Compound; Space group; Method; Result; expt.
monoclinic YTlGeTe3; P21/m, no. 11; r2SCAN+rVV10; "calculated smallest direct gap 0.95 eV; calculated electronic band gap E_g with SOC included 0.65 eV"; -
BaPbI4; C2/m; HSE06 hybrid DFT; "calculated smallest direct gap 3.55 eV; calculated electronic band gap E_g with SOC included 2.76 eV; calculated minimum direct band gap with spin-orbit coupling 2.85 eV"; -
C6H4N2O10Zn; C2/c; HSE06 hybrid DFT; "calculated smallest direct gap 3.08 eV; calculated electronic band gap E_g with SOC included 3.08 eV"; -
monoclinic TcHgF6; C2/m, no. 12; HSE06 hybrid DFT; calculated smallest direct gap 3.41 eV; -
cubic W4InSe8; F-43m, no. 216; r2SCAN meta-GGA; "calculated smallest direct gap 0.51 eV; calculated electronic band gap E_g with SOC included 0.28 eV"; -
SbSiTe3; R-3; HSE06 hybrid DFT; "calculated smallest direct gap 0.92 eV; calculated electronic band gap E_g with SOC included 0.66 eV; calculated minimum direct band gap with spin-orbit coupling 0.66 eV"; band gap 0.6 eV (powder, optical absorption edge)
Fr3SeF7; P4/mbm; r2SCAN meta-GGA; "calculated smallest direct gap 4.91 eV; calculated electronic band gap E_g with SOC included 4.72 eV; calculated minimum direct band gap with spin-orbit coupling 4.72 eV"; -
monoclinic C2H8AuBrN4S2; C2/c, no. 15; HSE06 hybrid DFT; "calculated smallest direct gap 3.83 eV; calculated electronic band gap E_g with SOC included 3.61 eV; calculated minimum direct band gap with spin-orbit coupling 3.61 eV"; -
hexagonal SnMgBa; P63/mmc, no. 194; HSE06 hybrid DFT; "calculated smallest direct gap 0.52 eV; calculated electronic band gap E_g with SOC included 0.00 eV"; -
C34H20F4O2; P-1; HSE06 hybrid DFT; "calculated smallest direct gap 1.58 eV; calculated electronic band gap E_g with SOC included 1.58 eV"; -
orthorhombic MnGdCsS3; Cmcm, no. 63; HSE06 hybrid DFT; calculated smallest direct gap 3.13 eV; -
K5PaS5; C2/m; r2SCAN+rVV10; "calculated smallest direct gap 2.19 eV; calculated electronic band gap E_g with SOC included 1.99 eV"; -
NaMg2MnBr8; P2/m; HSE06 hybrid DFT; calculated smallest direct gap 1.21 eV; -
monoclinic Rb3BAsP; Cc, no. 9; HSE06 hybrid DFT; "calculated smallest direct gap 2.48 eV; calculated electronic band gap E_g with SOC included 2.25 eV"; -
trigonal WTlNaF6; P-31c, no. 163; HSE06 hybrid DFT; calculated smallest direct gap 1.99 eV; -
Ca2AuP; R3m; HSE06 hybrid DFT; "calculated smallest direct gap 1.05 eV; calculated electronic band gap E_g with SOC included 0.53 eV; calculated minimum direct band gap with spin-orbit coupling 0.90 eV"; -
hexagonal GdHS; P-6m2, no. 187; HSE06 hybrid DFT; calculated smallest direct gap 3.19 eV; -
TlMn2SnO6; P1; HSE06 hybrid DFT; "calculated smallest direct gap 1.19 eV; calculated electronic band gap E_g with SOC included 1.10 eV"; -
cubic SiN2; Pa-3, no. 205; GW (G₀W₀@r2SCAN); "calculated smallest direct gap 7.88 eV; QP renormalization factor Z_VBM 0.82; quasiparticle weight at the conduction band minimum 0.84"; -
tetragonal NpCeN2Te; I4mm, no. 107; HSE06 hybrid DFT; calculated smallest direct gap 1.32 eV; -
triclinic Fe5Li5Si7O24; P1, no. 1; r2SCAN+U; calculated smallest direct gap 3.03 eV; -
monoclinic Ge2SiSe6; C2/c, no. 15; HSE06 hybrid DFT; "calculated smallest direct gap 1.99 eV; calculated electronic band gap E_g with SOC included 1.99 eV"; -
triclinic C26H16N2S2; P-1, no. 2; r2SCAN+rVV10; calculated smallest direct gap 1.70 eV; -
AgPd(IO3)3; P-1; HSE06 hybrid DFT; "calculated smallest direct gap 3.37 eV; calculated electronic band gap E_g with SOC included 3.26 eV; calculated minimum direct band gap with spin-orbit coupling 3.31 eV"; -
orthorhombic U2Ba2O7; Imma, no. 74; HSE06 hybrid DFT; calculated smallest direct gap 3.63 eV; -
orthorhombic Sr3C3H2; Cmcm, no. 63; HSE06 hybrid DFT; "calculated smallest direct gap 1.96 eV; calculated electronic band gap E_g with SOC included 1.54 eV"; -
NiP5O14; P21/c; HSE06 hybrid DFT; calculated smallest direct gap 0.89 eV; -
Sr3NiInO6; P21/c; r2SCAN+U; calculated smallest direct gap 0.96 eV; -
triclinic C24H24MnN2O8; P-1, no. 2; HSE06 hybrid DFT; calculated smallest direct gap 2.70 eV; -
monoclinic SnKCl2F; P21/m, no. 11; HSE06 hybrid DFT; "calculated smallest direct gap 4.26 eV; calculated electronic band gap E_g with SOC included 3.93 eV; calculated minimum direct band gap with spin-orbit coupling 4.23 eV"; -
monoclinic Bi3Ca6As; P21/c, no. 14; HSE06 hybrid DFT; "calculated smallest direct gap 1.02 eV; calculated electronic band gap E_g with SOC included 0.71 eV; calculated minimum direct band gap with spin-orbit coupling 0.71 eV"; -
orthorhombic SnAuYS3; Cmcm, no. 63; HSE06 hybrid DFT; "calculated smallest direct gap 1.48 eV; calculated electronic band gap E_g with SOC included 1.34 eV; calculated minimum direct band gap with spin-orbit coupling 1.44 eV"; -